DFT results

| crystal | space group | method | average volume per atom [A^3/atom] | experimental value |
|---|---|---|---|---|
| half-Heusler NbRuSb | F-43m | PET-OMAD-S (machine-learned potential) | 19 | - |
| zinc-blende AlP | F-43m | GGA-PBE | 21 | - |
| WHfC2 | P-6m2, #187 | GGA-PBEsol | 13 | - |
| rocksalt LaSb | Fm-3m, #225 | GGA-PBE | 35 | volume = 33.93 Å³/atom (diffraction) |